Task: estimate the bond-order (force field) result for trigonal CdZnTe₂ in P3m1, #156 (biaxial ε_∥ = -1.6%, (0001) plane) (remark: without LO-TO splitting).
Answer: highest-frequency Γ mode without LO–TO splitting 231 cm^-1

Task: estimate the PET-OMAD-S (machine-learned potential) result for orthorhombic Ge₅Si in Imm2, #44 (remark: without LO-TO splitting).
Answer: highest-frequency Γ mode without LO–TO splitting 379 cm^-1

Q: What does MACE-MPA-0 (machine-learned potential) give for NiCdZnO3 in Imm2 (remark: without LO-TO splitting)?
A: The highest-frequency Γ mode without LO–TO splitting is 487 cm^-1.

Q: What does SevenNet-l3i5 (machine-learned potential) give for hexagonal LiNa₂CuSe₂ in P6̄m2, #187 (biaxial ε_∥ = +1%, (0001) plane) (remark: without LO-TO splitting)?
A: The highest-frequency Γ mode without LO–TO splitting is 408 cm^-1.

Task: estimate the DFT (LDA) result for B2 IrAl in Pm3̄m, #221 (uniaxial strain ε = -1% along [111]) (remark: without LO-TO splitting).
Answer: highest-frequency Γ mode without LO–TO splitting 314 cm^-1

Q: What does SevenNet-l3i5+D3(BJ) (machine-learned potential) give for Cs2CdZnO3 in Pc (remark: without LO-TO splitting)?
A: The highest-frequency Γ mode without LO–TO splitting is 484 cm^-1.

Experiment gives unstrained LiNbO3 (R-3) a highest zone-centre phonon of 738 cm⁻¹ (powder, Raman scattering).
Task: estimate the DFT-PBEsol result for rhombohedral lithium niobate in R3c, #161 (uniaxial strain ε = -0.8% along [0001]) (remark: without LO-TO splitting).
Answer: highest-frequency Γ mode without LO–TO splitting 879 cm^-1

Task: estimate the MACE-MPA-0 (machine-learned potential) result for KIn2CP in P4mm (remark: without LO-TO splitting).
Answer: highest-frequency Γ mode without LO–TO splitting 280 cm^-1